DFT results

Within PBE+D3(BJ), the (110) face of Li$_{2}$ZnGe (F$\bar{4}$3m, no. 216) (6.5 Å slab) (remark: doubtful: it includes the strain energy of another functional's geometry) is found to have a surface energy of 1.10 J/m2.
Na3LiSb2Nb2O12 (R3) was studied in PBE, where its volume equals 11.8 Å³/atom.
Within r²SCAN, a F atom occupying a C lattice site (FC) (site 2 of 2) in TiMoCN (P3m1, no. 156) (substituted fraction x = 1/8) is found to have a density of states within about 0.4 eV of the Fermi level of 0.454 states/eV per atom.
Within PBEsol, the (10$\bar{1}$0) face of hexagonal close-packed Y (9.3 Å slab) is found to have a density of states within about 0.2 eV of the Fermi level of 1.976 states/eV per atom.
Within r²SCAN, PtAu (P4/mmm, no. 123) is found to have a shear modulus (Hill average) of 34.76 GPa, a Young's modulus (Hill average) of 98.74 GPa, an energy of mixing from Pt and Au in the Fm-3m structure of 79.49 meV/atom, a Poisson's ratio (Hill average) of 0.420, a longitudinal speed of sound in a polycrystal of 3.571 km/s and a transverse speed of sound in a polycrystal of 1.323 km/s.
Within rev-vdW-DF2, a sheet of InGa3Se4 (Cm) (1 layer) (remark: doubtful) is found to have an electron affinity of 4.34 eV.
Within HSE06@PBE, anatase-type ZrO$_{2}$ (I4$_{1}$/amd, no. 141) is found to have a calculated smallest direct gap of 6.144 eV. In experiments on ZrO2 (monoclinic, P21/c), the smallest direct gap is 5.3 eV (electron energy loss spectroscopy).
Within PBEsol, Cu substituting for Ca (site 1 of 3) in CaZnO2 (P3m1) (1 in 12) is found to have a substitution energy of 5.24 eV.
A 2D sheet of 3R-MoS$_{2}$ (R3m, no. 160) (2 monolayers) was studied in PBE+rVV10L, where its ionization energy equals 5.60 eV. As measured, MoS2 (2H monolayer, P63/mmc) has an ionisation energy of 6.02 eV (monolayer, UPS).
A Zn atom occupying a Ni lattice site (ZnNi) in NiSi (Pmmn, no. 59) (+0.75% equibiaxial strain parallel to (001), Zn doping level 6.25%) was studied in PBE, where its density of states within about 0.4 eV of the Fermi level equals 0.355 states/eV per atom.
Within mBJ, a C atom occupying a N lattice site (CN) (site 1 of 2) in Ti$_{2}$N$_{2}$O (Cc, no. 9) (doped with 25% carbon) is found to have a net spin moment of the cell of 1 μB and a largest spin moment on one atom of 0.349 μB.
Within PBEsol, LaSiGeTaO8 (I-4m2) (remark: doubtful) is found to have a mean distance from Ge to its 4 nearest neighbours of 1.767 Å.